DFT results

Task: estimate the r2SCAN result for TaNbV2O10 (Pm).
Answer: atomic volume 12.4 A^3/atom

Task: estimate the SevenNet-0 (machine-learned potential) result for GeIn2Mg3O8 (Cm, No. 8).
Answer: bulk elastic modulus 133 GPa

Q: What does r2SCAN give for InBAsSb (Pmm2)?
A: The density of states within about 0.2 eV of the Fermi energy is 0.392 states/eV per atom and the mean magnitude of the group velocity on the Fermi surface is 7.104 10⁵ m/s.

Task: estimate the LDA result for As4CdIn4S (R3m, No. 160).
Answer: E_f -0.29 eV atom⁻¹

Q: What does PBEsol give for Au3In5Sn3Sb (Amm2)?
A: The a-axis lattice constant is 4.639 angstrom, the b-axis length is 9.768 angstrom, the c-axis lattice parameter is 13.53 angstrom, the ρ is 8.899 g/cc, the average nearest-neighbor distance ⟨dNN⟩ is 2.853 angstrom and the min. Sb–1NN distance is 3.051 angstrom.

Task: estimate the PET-MAD-S 1.6 (machine-learned potential) result for Ga2S2Te (I4/mmm, No. 139).
Answer: atomic volume 20.1 A^3/atom

Q: What does PBE+D3(BJ) give for Mo2ReS8V (Pmm2, No. 25) (+3% biaxial strain parallel to (010), zero out-of-plane strain)?
A: The average nearest-neighbor distance ⟨dNN⟩ is 2.385 angstrom, the min. S–1NN distance is 2.362 angstrom and the first-shell S bond distance (max.) is 2.429 angstrom.

Q: What does PBEsol give for Ag5NiSn2 (Pmm2, No. 25) (+6.75% [001]/[010] shear strain)?
A: The average nearest-neighbor distance ⟨dNN⟩ is 2.775 angstrom, the min. Ag–1NN distance is 2.778 angstrom and the first-shell Ag bond distance (max.) is 3.176 angstrom.

Q: What does PBE0 give for AlAs6In5 (Cm, No. 8) (same cell size and shape as In5AlSb6)?
A: The theoretical band gap is 0.30 eV.

Task: estimate the LAK result for In2Te5 (I4/m, No. 87).
Answer: hole effective mass mh* harmonically averaged over directions 0.642 m_e

Task: estimate the PBE+U result for EuCoZn12 (Fm-3c).
Answer: atomic volume 16.2 A^3/atom

Q: What does GW (G0W0 from PBE) give for SnNF (F-43m)?
A: The theoretical band gap is 0.82 eV.

Q: What does GFN1-xTB (tight binding) give for Nb3ReS4Se4 (P3m1, No. 156) ((0001) biaxial strain, ε = -1%) (remark: doubtful: it relaxed to a cell whose proportions differ from the given one's by over 8%)?
A: The density of states within about 0.4 eV of the Fermi energy is 0.936 states/eV per atom, the E_strain is 0.773 meV per atom and the mean in-plane normal stress in the tension-positive convention is -1.025 GPa.

Experiment gives Cu (Fm-3m) a volume of 11.83 Å³/atom (diffraction).
Task: estimate the EAM (force field) result for Cu.
Answer: atomic volume 11.8 A^3/atom

Q: What does r2SCAN give for F4NaSc (P-6, No. 174) ((11-20) biaxial strain, ε = +1%)?
A: The theoretical band gap is 6.61 eV.

Q: What does PBE+D3(BJ) give for CaI2 (P63mc, No. 186) (same cell size and shape as CdI2) (remark: without LO-TO splitting)?
A: The ω_max(Γ) is 252 cm-1.

Q: What does MACE-MPA-0 (machine-learned potential) give for zinc-blende CdO ((110) biaxial strain, ε = -2%)?
A: The lowest optical phonon frequency at Γ (imaginary shown as negative) is 311.4 cm-1.

Task: estimate the MACE-MPA-0 (machine-learned potential) result for Hg2LiSi2 (P4/mbm, No. 127).
Answer: lowest optical phonon frequency at Γ (imaginary shown as negative) -70.69 cm-1

Task: estimate the SevenNet-l3i5 (machine-learned potential) result for AlBN2 (P3m1, No. 156).
Answer: atomic volume 8.3 A^3/atom

Task: estimate the PET-MAD-S 1.6 (machine-learned potential) result for MoN3Ti2 (P-3m1, No. 164).
Answer: atomic volume 9.6 A^3/atom

Q: What does PBEsol give for AgCuInPd (F-43m, No. 216)?
A: The atomic volume is 15.7 A^3/atom.

Q: What does MACE-MPA-0 (machine-learned potential) give for MoCoSi4 (R-3m)?
A: The E_f is -0.25 eV atom⁻¹.

Task: estimate the PBE+U result for InMn4O8 (P63mc, No. 186).
Answer: atomic volume 11.7 A^3/atom

Q: What does PBE give for Ag2PbS4Zn (I-42m, No. 121)?
A: The atomic volume is 24.4 A^3/atom.

Task: estimate the PBE result for Cu9Hf3Mn2P7 (Amm2, No. 38).
Answer: largest atomic spin magnetic moment 3.150 μ_B

Task: estimate the LDA result for ordered Zr0.75Hf0.25O2 (Amm2, No. 38).
Answer: atomic volume 10.8 A^3/atom

Task: estimate the PBEsol result for HfSi4W (Amm2, No. 38) (remark: doubtful: it includes the strain energy of another functional's geometry).
Answer: E_f -0.30 eV atom⁻¹

Task: estimate the PBEsol result for CsPtGe3 (I4mm) (remark: doubtful).
Answer: density of states within about 0.2 eV of the Fermi energy 0.423 states/eV per atom

Task: estimate the PBE+D3(BJ) result for HfSSe (P-3m1) (at 2 GPa).
Answer: lowest optical phonon frequency at Γ (imaginary shown as negative) 31.49 cm-1

Experiment gives Fe3Sn (P63/mmc) a volume of 13.98 Å³/atom (diffraction).
Q: What does r2SCAN give for Fe3Sn (Fm-3m, No. 225)?
A: The atomic volume is 13.7 A^3/atom.

In the lab, LaN (Fm-3m) shows a volume of 18.62 Å³/atom (diffraction).
Task: estimate the PET-MAD-S 1.6 (machine-learned potential) result for rock-salt LaN (Fm-3m, No. 225).
Answer: atomic volume 17.9 A^3/atom

In the lab, Cd0.25Zn0.75S (alloy, P63mc) shows a band gap of 3.2 eV (film, optical absorption).
Q: What does HSE06@PBE give for ordered Cd0.25Zn0.75S (P3m1, No. 156) ((10-10) biaxial strain, ε = -0.75%)?
A: The theoretical band gap is 2.54 eV.